{"compound": "Zr-Rh-Cu compound ZrRhCu", "space_group": "Pnma, No. 62", "method": "r²SCAN", "volume [Å³ per atom]": 16}
{"compound": "thorium nickel germanide ThNi2Ge2", "space_group": "I4/mmm, No. 139", "system": "(105) face, treated as non-magnetic", "method": "r²SCAN", "work function [eV]": 3.7}
{"compound": "Cd3Te2S", "space_group": "Cc, No. 9", "method": "r2SCAN+rVV10", "volume [Å³ per atom]": 31}
{"compound": "copper aluminum oxide CuAl31O48", "space_group": "R3, No. 146", "method": "r²SCAN", "remark": "the magnetic order is undecided", "net magnetic moment [μB per atom]": 0.0}
{"compound": "Sc-Pd-Sn compound ScPd5Sn", "space_group": "P4/mmm, No. 123", "method": "r2SCAN+rVV10", "volume [Å³ per atom]": 17}
{"compound": "magnesium gallium tin nitride MgGa2SnN4", "space_group": "Pc, No. 7", "system": "(210) face", "method": "r2SCAN+rVV10", "semilocal ionisation energy [eV]": 5.74, "semilocal electron affinity [eV]": 3.96}
{"compound": "Zr10Si3Sb3", "space_group": "P-62m, No. 189", "method": "r²SCAN", "volume [Å³ per atom]": 21}
{"compound": "CoNb2O6", "space_group": "P42/mnm", "method": "HSE", "volume [Å³ per atom]": 11, "observed": "CoNb2O6 (Pbcn): volume 11.32 Å³/atom (diffraction)"}
{"compound": "indium gallium arsenide InGa2As3", "space_group": "Cc, No. 9", "system": "(021) face", "method": "r2SCAN+rVV10", "surface energy [J/m²]": 0.9}
{"compound": "Ag2ZnIn2S5", "space_group": "Cm", "method": "HSE", "volume [Å³ per atom]": 24}
{"compound": "Pb2BrClF2", "space_group": "P4mm, No. 99", "method": "r2SCAN+rVV10", "density [g/cm³]": 7.47, "energy above competing phases [meV/atom]": 3, "cohesive energy [eV/atom]": 3.78}
{"compound": "Cs2Zn3S4", "space_group": "Ibam", "system": "(001) surface", "method": "r²SCAN", "remark": "may be polar", "surface energy [J/m²]": 1.1}